First-principles data

GGA-PBE predicts that As2BaRh5Zr [P4/mmm] has an average volume per atom of 19 Å³ per atom.
r²SCAN gives AcPtSi [P63/mmc] an average volume per atom of 24 Å³ per atom.
HSE06+D3 predicts that Al2Cu2S3Se [Pm] has an average volume per atom of 19 Å³ per atom.
r²SCAN predicts that CaLi2O2 [Pnma] has an average volume per atom of 10 Å³ per atom.
r²SCAN predicts that K2Zr11NbTe8 [Amm2] has an average volume per atom of 26 Å³ per atom.
r²SCAN gives Co2GaGeTh [P4/nmm] an average volume per atom of 17 Å³ per atom.
r²SCAN predicts that As2HoNi4 [P42/mnm] has an average volume per atom of 14 Å³ per atom.
r²SCAN predicts that Cs2S2 [Immm] has an average volume per atom of 43 Å³ per atom. Experiment gives it a volume of 43.97 Å³/atom (diffraction).
r²SCAN predicts that AcAlPd2 [Pnma] has an average volume per atom of 21 Å³ per atom.
r²SCAN predicts that PaSeSi [I4/mmm] has an average volume per atom of 21 Å³ per atom.
r²SCAN gives Be2Ru2Sm [I4/mmm] an average volume per atom of 15 Å³ per atom.
r²SCAN+rVV10 predicts that AlCuTe4Zn2 [Pnma] has an average volume per atom of 28 Å³ per atom.
r²SCAN gives CdPd2Sr2 [Immm] an average volume per atom of 25 Å³ per atom.
r²SCAN gives D019 AlTi3 an average volume per atom of 17 Å³ per atom. Experiment gives it a volume of 16.72 Å³/atom (300 K, diffraction).
GGA-PBEsol gives Ga2LaNi [Cmcm] an average volume per atom of 19 Å³ per atom.
r²SCAN+rVV10 predicts that Hf2Mg [P-3m1] has an average volume per atom of 22 Å³ per atom.
r²SCAN gives M-NbO4Y an average volume per atom of 12 Å³ per atom. When it is measured, the volume is 12.22 Å³/atom (diffraction).
GGA-PBE gives LiOs [P-6m2] an average volume per atom of 14 Å³ per atom.
r²SCAN gives B2Ir2Th [Fddd] an average volume per atom of 15 Å³ per atom.
r²SCAN gives Li2Pd [P6/mmm] an average volume per atom of 14 Å³ per atom. In the lab, it shows a volume of 14.09 Å³/atom (diffraction).
GGA-PBE gives rock-salt CTh an average volume per atom of 19 Å³ per atom.
r²SCAN gives TaSi2 [Cmcm] an average volume per atom of 15 Å³ per atom. Experimentally, TaSi2 (P6422) has a volume of 14.47 Å³/atom (diffraction).
r²SCAN+rVV10 predicts that t-Bi2Pt has an average volume per atom of 26 Å³ per atom. When Bi2Pt (Pa-3) is measured, the volume is 25.08 Å³/atom (diffraction).
r²SCAN gives Zr2HgBiN [P3m1] an average volume per atom of 20 Å³ per atom.